Q: What does MACE-MPA-0 (machine-learned potential) give for Pt5AgCu3Al3 [P2/m]?
A: The bulk modulus is 182 GPa.

Task: estimate the BLYP+D3(BJ) result for Mg$_{2}$Pb$_{3}$S$_{4}$Se [Imm2].
Answer: theoretical smallest direct gap 1.236 eV

Task: estimate the DFT (PBEsol) result for lithium magnesium zirconium oxide (Li$_{2}$MgZrO$_{4}$) [I$\bar{4}$m2] (under uniaxial strain of -0.8% in the [001] direction).
Answer: mean electronic relative permittivity 4.047, long-wavelength refractive index (mean over directions) 2.012 and birefringence (extraordinary less ordinary index) 0.026

Task: estimate the DFT (PBEsol) result for ordered Mg$_{0.25}$Cd$_{0.75}$O [P3m1].
Answer: formation energy -1.4 eV per atom

Q: What does MACE-MPA-0 (machine-learned potential) give for SnGeS2 [Cm] (-0.75% biaxial strain in the (001) plane)?
A: The volume is 23 Å³ per atom.

Q: What does PBE+D3(BJ) give for hafnium vanadium sulfide (HfVS$_{4}$) [C2/m] (↑↓↑↓ spin stacking of (110) planes)?
A: The density is 5.275 g/cm³ and the mean distance to the nearest neighbour is 2.405 Å.

Q: What does DFT (PBEsol) give for Cl$_{5}$INa$_{6}$ [Cmmm]?
A: The lattice constant a is 5.803 Å, the lattice constant b is 17.20 Å, the lattice constant c is 5.797 Å, the density is 2.538 g/cm³ and the mean distance to the nearest neighbour is 2.800 Å.

Q: What does WC give for Ni [Fm$\bar{3}$m] (-1.5% (001) biaxial strain)?
A: The net magnetic moment is 0.6 μB per atom.
As measured, unstrained Ni (Fm-3m) has a saturation moment per atom of 0.606 μB (at absolute zero).

Q: What does PET-OMAD-S (machine-learned potential) give for ordered AlP$_{0.875}$As$_{0.125}$ [R3m] (+1.5% (0001) biaxial strain)?
A: The volume is 21 Å³ per atom.

Task: estimate the MACE-MPA-0 (machine-learned potential) result for TaNb3C4 [P-6m2].
Answer: formation energy -0.4 eV per atom

Task: estimate the DFT (r2SCAN) result for Ni3Pd3Sn2 [Pm] (on the lattice of Ni3Cu3Sn2).
Answer: density of states within about 0.2 eV of the Fermi level 0.432 states/eV per atom

Q: What does PBE0@PBE give for wurtzite AlAs [P63mc] (+1.5% biaxial strain in the (0001) plane)?
A: The theoretical band gap is 2.8 eV.
Measurements on unstrained AlAs (F-43m) find a band gap of 2.15 eV (300 K).

Q: What does PET-OMat-S (machine-learned potential) give for Al$_{3}$As$_{4}$Ga$_{2}$Sb [I$\bar{4}$m2] (remark: without LO-TO splitting)?
A: The highest zone-center phonon frequency is 366 cm⁻¹.

Q: What does DFT (r2SCAN) give for bismuth gallium nitride (BiGaN$_{2}$) [R$\bar{3}$m]?
A: The density of states within about 0.2 eV of the Fermi level is 0.058 states/eV per atom.

Task: estimate the DFT (r2SCAN) result for Al5P2As2Sb [Imm2] (remark: without LO-TO splitting).
Answer: highest zone-center phonon frequency 435 cm⁻¹

Q: What does DFT (r2SCAN) give for Mg3ZnO4 [Pm-3m] (at 10 GPa)?
A: The lowest optical phonon at the zone centre (negative if imaginary) is 201.6 cm⁻¹ and the mean electronic relative permittivity is 3.371.

Task: estimate the PET-MAD-S 1.6+D3(BJ) (machine-learned potential) result for Ga2TeSe [P63mc].
Answer: shear modulus (Hill average) 17.79 GPa, Young's modulus (Hill average) 44.24 GPa, elastic constant C11 84.01 GPa, elastic constant C12 21.50 GPa, elastic constant C13 9.61 GPa and elastic constant C33 35.49 GPa

Task: estimate the DFT (r2SCAN) result for ordered TaTe$_{0.25}$Se$_{1.75}$ [P3m1] (remark: doubtful: it includes the strain energy of another functional's geometry).
Answer: formation energy -0.8 eV per atom

Task: estimate the DFT-LDA result for Ba2ZrPbO6 [P4/mmm].
Answer: lowest optical phonon at the zone centre (negative if imaginary) -99.74 cm⁻¹

Q: What does DFT (PBE) give for ordered GaAs$_{0.6}$Sb$_{0.4}$ [Cm] (-2.25% (001) biaxial strain)?
A: The energy relative to the unstrained cell is 9.446 meV/atom and the mean in-plane stress, positive in tension is -2.561 GPa.

Task: estimate the HSE06@PBE result for AsGa$_{6}$P$_{5}$ [P$\bar{4}$m2].
Answer: theoretical band gap 2.1 eV

Task: estimate the MACE-MPA-0 (machine-learned potential) result for CsPbI2Br perovskite [P4/mmm].
Answer: formation energy -1.3 eV per atom

Q: What does WC give for rock salt AgBr?
A: The volume is 23 Å³ per atom.
When AgBr (Fm-3m) is measured, the volume is 24.04 Å³/atom (diffraction).

Task: estimate the DFT (PBEsol) result for manganese cobalt fluoride (MnCoF$_{4}$) [Cmmm] (under uniaxial strain of +1.6% in the [100] direction).
Answer: longest distance from F to its first shell of neighbours 2.111 Å and mean transverse strain -0.372 %